At the HSE06 level, Ta on the vanadium site (Ta_V) in Ca3V2O8 (space group C2/m) (on 1 of 8 sublattice sites) (remark: doubtful: the cell isn't fully relaxed) shows a theoretical maximum gap around the Fermi energy of 5.167 eV and a theoretical HOMO-LUMO gap of 5.167 eV. In the lab, undoped Ca3V2O8 (R3c) shows an optical gap of 3.55 eV (powder, UV-vis diffuse reflectance onset).

According to DD-RSH-CAM, LaBSiO5 (space group P3_1) has a theoretical maximum gap around the Fermi energy of 9.156 eV and a theoretical HOMO-LUMO gap of 9.156 eV.

At the HSE06 level, a neutral O vacancy defect (Vac_O) (next to 1 Hf, 1 Ti and 1 Zr) in Hf2ZrTiO8 (space group C2/m) (calculated in a cell of 36 atoms) shows a theoretical maximum gap around the Fermi energy of 3.324 eV and a theoretical HOMO-LUMO gap of 0.641 eV.

At the SCAN0 level, Ge substituting for Si in γ-Y2Si2O7 (space group P21/c) (1 in 8) shows a theoretical maximum gap around the Fermi energy of 7.640 eV and a theoretical HOMO-LUMO gap of 7.640 eV.

According to TASK, As on the Sb site (As_Sb) in InAl3Sb4 (space group I-42m) (with 25% arsenic) has a theoretical maximum gap around the Fermi energy of 1.682 eV and a theoretical HOMO-LUMO gap of 1.682 eV.

At the RS-DDH level, K2LiSb (space group Cmcm) shows a theoretical maximum gap around the Fermi energy of 1.710 eV and a theoretical HOMO-LUMO gap of 1.710 eV.

According to HSE06, Mg on the Al site (Mg_Al) in In3GaAl2N6 (space group C2) (on 1 of 8 sublattice sites) (remark: doubtful: a missing or small moment may come from starting with too little spin, or none) has a theoretical maximum gap around the Fermi energy of 2.038 eV and a theoretical HOMO-LUMO gap of 0.000 eV.

At the HSE06 level, a neutral native K interstitial (K_i) in KTiPSe5 (space group P-1) (calculated in a cell of 32 atoms) (remark: doubtful: two programs disagree under PBEsol) shows a theoretical maximum gap around the Fermi energy of 1.354 eV, a net μ_spin per cell of 1 Bohr magnetons and a maximum site-projected spin moment of 0.497 Bohr magnetons.

According to evGW0@r2SCAN, Pd on the Sn site (Pd_Sn) in Ca2SnO4 (space group Pbam) (on 1 of 4 sublattice sites) has a theoretical maximum gap around the Fermi energy of 3.797 eV and a theoretical HOMO-LUMO gap of 3.797 eV. When undoped Ca2SnO4 (Pbam) is measured, the band gap is 5.05 eV.

According to HSE06, a neutral Au vacancy defect (Vac_Au) in FrAuSe (space group Cmcm) (calculated in a cell of 24 atoms) has a theoretical maximum gap around the Fermi energy of 2.183 eV, a theoretical HOMO-LUMO gap of 0.000 eV, a net μ_spin per cell of 1 Bohr magnetons and a maximum site-projected spin moment of 0.140 Bohr magnetons.

At the DD-r2SCANH level, Ba4N2HI (space group R-3m) shows a theoretical maximum gap around the Fermi energy of 2.408 eV and a theoretical HOMO-LUMO gap of 2.408 eV.

At the r2SCAN+rVV10 level, Ir on the Zr site (Ir_Zr) in t-ZrO2 (on 1 of 16 sublattice sites) (remark: doubtful) shows a theoretical maximum gap around the Fermi energy of 1.487 eV. Experiment gives undoped ZrO2 (tetragonal, P42/nmc) a band gap of 5.8 eV.